Computed values

At the DFT-PBEsol level, CaLa2O4 (Fd-3m) shows a ΔHf of -3.24 eV per atom. At the DFT-PBEsol level, GaIn₄B₂P₇ (Imm2) (biaxially strained by +1% in the (010) plane) shows a median energy of optical excitations of 3.844 eV, an energy relative to the unstrained structure of 1.739 meV per atom and a mean biaxial stress (tension positive) of 1.459 GPa. At the WC level, VBe₁₂ (I4/mmm) shows a net magnetization of 0.03 μ_B/atom. According to DFT-PBEsol, K₃AsP₂ (C2/c) (+1.6% axial strain in the [100] direction) has a length of lattice vector a of 9.799 angstrom, a cell length b of 9.774 angstrom, a c-axis length of 8.657 angstrom, a ρ_calc of 2.187 g/cm³, a mean nearest-neighbor separation of 2.727 angstrom and a min. K–1NN distance of 3.211 angstrom. According to MACE-MPA-0 (machine-learned potential), Zn₄Pt₄RhIr₃Zr₄ (P4̄3m) has a ΔHf of -0.72 eV per atom. According to DFT-PBEsol, Sn₄Zn₂Ba₃ (C2/m) (biaxially strained by +1% in the (001) plane) has a theoretical electronic band gap of 0.00 eV. At the DFT-HSE06 level, SnHfZrSe₆ (P3m1) (in the ZrTiSnSe₆ lattice) shows a theoretical min. direct gap of 1.549 eV. When IrTi (P4/mmm) at ambient pressure is measured, the volume is 14.74 Å³/atom (diffraction). According to SevenNet-0 (machine-learned potential), CsCl-type IrTi (at 4 gigapascals) has a volume per atom of 14.9 Å³ per atom. According to HSE06@PBE, Cd₆SSe₂Te₃ (Pm) has a theoretical electronic band gap of 1.18 eV. According to DFT-PBEsol, NiPd₂Sn₂Co₃ (P4̄m2) has a volume per atom of 13.5 Å³ per atom. At the DFT (LDA) level, CuFe2Si (Fm-3m) shows a ΔHf of -0.22 eV per atom. At the HSE06+D3 level, C₂₈H₁₆N₂ (C2/c) (at 1.5 gigapascals) shows a theoretical electronic band gap of 2.11 eV. According to PET-OMat-S (machine-learned potential), AuV₂ (C2/m) has a volume per atom of 14.9 Å³ per atom. According to DFT-PBEsol, ordered Ba₀.₅Sr₀.₅Cl₂ (P4/mmm) (remark: doubtful: two programs disagree under PBEsol) has a harmonic mean of the directional hole effective masses of 1.187 m_0. According to DFT-PBEsol, Al₂ZnMg₂ (P2/m) has a volume per atom of 18.2 Å³ per atom. According to DFT-r2SCAN, triclinic CaGe₂O₅ (biaxially strained by +2% in the (010) plane) has a theoretical min. direct gap of 3.044 eV. According to DFT-PBEsol, Sn₂AuCuLa (I4̄m2) has a lowest optical-branch frequency at the BZ center (negative for an imaginary mode) of -45.50 cm^-1. At the PBEsol+SOC level, FeCaSrGeO₆ (P4/nmm) shows a net magnetization of 0.36 μ_B/atom. At the PET-OMAD-S (machine-learned potential) level, PbSn₄Ge₃Se₂Te₆ (Pm) shows a volume per atom of 28.3 Å³ per atom. At the HISS level, SnSc₃N₂ (P6₃/mmc) shows a lowest optical-branch frequency at the BZ center (negative for an imaginary mode) of 63.94 cm^-1. According to SOGGA, Co₃PdB₂ (Fmm2) has a near-Fermi-level density of states (DOS, window half-width ≈ 0.2 eV) of 1.229 states/eV per atom, a degree of spin polarisation around EF of -60.30 % and a maximum local spin moment of 1.076 μB. At the r2SCAN+rVV10 level, Kr (P63/mmc) shows a volume per atom of 43.2 Å³ per atom. According to DFT (LDA), ordered Sc₀.₂₅Al₀.₇₅N (R3m) (biaxially strained by -2.25% in the (112̄0) plane) has a me* of 0.91 m_0. At the DFT-HSE06 level, Rb2MgCdF6 (Fm-3m) (-2% biaxial strain in the (001) plane) (remark: doubtful: two programs disagree under PBEsol) shows a harmonic mean of the directional hole effective masses of 5.827 m_0.